First-principles data

Sc3Sb2Te (No. 12) by HSE06 → D(E) averaged from about 0.2 eV below to about 0.2 eV above EF 0.306 states/eV per atom
Rh6Zn5B (Immm) by HSE06 (remark: doubtful: it includes the strain energy of another functional's geometry) → E_f -0.47 eV/atom
YLa4Se5 (No. 87) by LDA → D(E) averaged from about 0.2 eV below to about 0.2 eV above EF 0.491 states/eV per atom
NiSrH6 (No. 166) by HSE06 → theoretical E_gap 3.08 eV
MnS2O6F2 (P-3) by HSE06+D3(BJ) → orientationally averaged effective hole mass (harmonic average) 4.154 m0, maximum spin magnetic moment on a single atom 4.478 μ_B
Ta2MoRh9 (P4/mmm), neutral Mo-on-Ta antisite, 48-atom cell by r²SCAN → mean outward displacement of first-shell atoms from the defect site -0.024 Å, largest displacement of a host atom 0.026 Å
K2S2O5(010) (No. 11), 12.3 Å thick film by HSE06 → theoretical E_gap 4.55 eV
Pb2SrTe3(11-20) (No. 164), 6.9 Å thick film by HSE06 → electron affinity (EA) 3.62 eV
AgSbS2(001) (No. 13), 5.4 Å thick film by mTASK → theoretical E_gap 1.67 eV [observed: bulk AgSbS2 (miargyrite, monoclinic, Cc): band gap 1.72 eV (powder, diffuse reflectance spectroscopy)]
Zn3Mg2S4Te(11-20) (No. 160), 3.9 Å thick film by N12 → theoretical direct gap Eg,dir 2.692 eV
Pd3W(100) (No. 59), 4.5 Å thick film by HSE06 → theoretical E_gap 0.00 eV
SrCu (R-3m), (11-20) surface, 6.4 Å film by r²SCAN+SOC (remark: doubtful: it includes the strain energy of another functional's geometry) → surface energy γ 0.67 J/m²
Al3Cu2Ta3(11-20) (No. 156), 10.9 Å thick film by HISS → D(E) averaged from about 0.2 eV below to about 0.2 eV above EF 0.334 states/eV per atom
Cr2Y2CSi2(100) (No. 12), 8.5 Å thick film by PBEsol → net spin moment 0.45 Bohr magnetons per atom
LaYSc2O8 (Cm) by r²SCAN → average distance between Y and its 7 nearest neighbours 2.326 Å, average distance between La and its 7 nearest neighbours 2.414 Å
WSi4C5 (No. 160) by PBEsol (remark: doubtful: the cell's symmetry or starting geometry may have kept it from a lower structure) → D(E) averaged from about 0.4 eV below to about 0.4 eV above EF 0.267 states/eV per atom
Ni7Pd5, (100)-oriented slab, approximately 12 Å in thickness, {10-12}-oriented in the parent hexagonal frame, iron in place of the outermost palladium by PBEsol → work function 4.86 eV
layered perovskite NiRb2F4, substitutional Al impurity at the Ni site, 1/4 substitution by MS-PBEl → cell spin magnetic moment 1.051 μ_B, maximum spin magnetic moment on a single atom 1.690 μ_B
PtSi2 (No. 225) by PBEsol → mean atomic volume 15.9 Å³/atom
Zn2Be2MgS5 (No. 160) by SCAN+rVV10 → orientationally averaged effective hole mass (harmonic average) 0.561 m0
MoWNb(110) (No. 107), 11.2 Å thick film by PBEsol (remark: doubtful) → D(E) averaged from about 0.2 eV below to about 0.2 eV above EF 0.663 states/eV per atom
CuGeAsS (No. 160), substitutional Ga impurity at the Ge site, 1/13 substitution by r²SCAN → D(E) averaged from about 0.4 eV below to about 0.4 eV above EF 0.148 states/eV per atom
MoTi4(100) (No. 11), 8.9 Å thick film by HSE06 → theoretical E_gap 0.00 eV
In3GaAl2P6 (C222) by PBEsol → E_f -0.35 eV/atom